First-principles data

K2PtC2 (11-20) [P-3m1] (film 5.2 angstroms in thickness) was studied in HSE06@PBE, where its calculated energy band gap equals 1.4 eV. inverse spinel Cd2SnO4 [Imma] was studied in GGA-PBEsol, where its calculated gap between the highest occupied and lowest unoccupied levels equals 0.138 eV. Within r²SCAN, Ba2CaPbTi4O12 [I4mm] (remark: doubtful: it includes the strain energy of another functional's geometry) is found to have an enthalpy of formation of -3.2 eV per atom. Within GGA-PBEsol, Hf2ZrSnO8 [Pm] is found to have a calculated energy band gap of 2.5 eV. Within GGA-PBE, Ta2CuAl [Pmmm] is found to have an a-axis length of 2.838 Å, a b of 4.012 Å, a c-axis length of 5.595 Å, a density of 11.79 g/cm³, a mean distance to the closest neighbouring atom of 2.784 Å and a shortest interatomic distance of 2.771 Å. The (110) surface of CoPt3Ni2 [P4/mmm] (3.8 Å film) was studied in GGA-PBEsol, where its WF equals 5.5 eV. GeSiO4 [C2221] was studied in GGA-PBEsol, where its volume equals 15 Å³ per atom. HfTi5N6 [P2/m] was studied in r²SCAN, where its a-axis length equals 5.265 Å, its b equals 3.042 Å and its c-axis length equals 7.421 Å. Within GGA-PBE, In8TeSeS6 [Cm] is found to have an a-axis length of 10.05 Å, a b of 8.167 Å, a c-axis length of 11.86 Å and a conventional unit cell angle β of 113.9 degrees. Within MACE-MPA-0 (machine-learned potential), CuBiOTe (100) [P4/nmm] (film 6.0 angstroms in thickness) is found to have a surface energy of 0.3 J/m^2. Within r²SCAN, Ag3In4 [Amm2] is found to have an electronic DOS in a window of about ±0.4 eV centered on the Fermi energy of 0.331 states/eV per atom. Within DFT-LDA, CoAgAl2 (110) [P4/mmm] (film 6.0 angstroms in thickness) (remark: doubtful: it includes the strain energy of another functional's geometry) is found to have a surface energy of 1.8 J/m^2. BiSeI [Pnma] was studied in HSE, where its calculated energy band gap equals 2.2 eV. In the lab, it shows an optical gap of 1.28 eV (optical absorption). Within MACE-MPA-0+D3(BJ) (machine-learned potential), the (010) surface of Ta2O5 [Cmmm] (13.0 Å film) is found to have a surface energy of 0.9 J/m^2. Within r²SCAN, a sheet of 1T-HfSe2 (layer count 5) is found to have a calculated energy band gap of 0.7 eV. Experiment gives bulk HfSe2 (1T octahedral layered, P-3m1) a band gap of 1.13 eV. A sheet of Sn2Pt2Se7S was studied in GGA-PBEsol (remark: doubtful), where its ionization potential equals 5.5 eV. InCl [Cmcm] was studied in HSE06@PBE, where its calculated energy band gap equals 1.6 eV. A neutral vacant S site (next to 1 Ta and 2 Zr) in TaZrS4 [P2/m] (24-atom supercell) was studied in PBE+D3(BJ), where its electronic DOS in a window of about ±0.4 eV centered on the Fermi energy equals 0.458 states/eV per atom. FeCoNi [I4mm] was studied in revPBE, where its total magnetic moment per atom equals 1.6 μ_B/atom. In the lab, Fe0.3333Co0.3333Ni0.3333 (alloy, Fm-3m) shows a saturation moment per atom of 1.7 μB (5 K, SQUID magnetometry). Within GGA-PBEsol, a neutral vacant vanadium site in CoV2O6 [C2/m] (pure-element reservoirs, 27-atom supercell) (remark: doubtful) is found to have a defect formation energy of 9.0 eV. TaPO5 [P4/nmm] was studied in MACE-MPA-0 (machine-learned potential), where its polycrystalline shear modulus in the Voigt-Reuss-Hill approximation equals 68.68 GPa, its isotropic Young's modulus in the Voigt–Reuss–Hill (VRH) scheme equals 173.3 GPa, its elastic tensor component C11 equals 311.2 GPa, its elastic tensor component C12 equals 53.42 GPa, its elastic tensor component C13 equals 59.82 GPa and its elastic tensor component C33 equals 165.1 GPa. Within GGA-PBE, zinc-blende CdSe (110) [F-43m] (film 8.6 angstroms in thickness) is found to have a calculated energy band gap of 1.4 eV. Measurements on bulk CdSe (sphalerite, F-43m) find a band gap of 1.7 eV (300 K, direct). The (110) surface of WReB [Fmmm] (6.1 Å film) was studied in GGA-PBE, where its mean distance to the closest neighbouring atom equals 2.285 Å, its distance between the top and bottom atomic planes of the slab equals 5.073 Å and its shortest interatomic distance equals 2.217 Å. Within GGA-PBEsol, CoNiSi4 (100) [C2/m] (film 6.2 angstroms in thickness) (remark: doubtful) is found to have an electronic DOS in a window of about ±0.2 eV centered on the Fermi energy of 0.228 states/eV per atom.